Calculated properties

Within r2SCANh, Bi2Ga4O9 (space group Pbam) is found to have a volume of 13 Å³ per atom. Measurements on Bi2Ga4O9 (Pbam) find a volume of 12.95 Å³/atom (300 K, diffraction).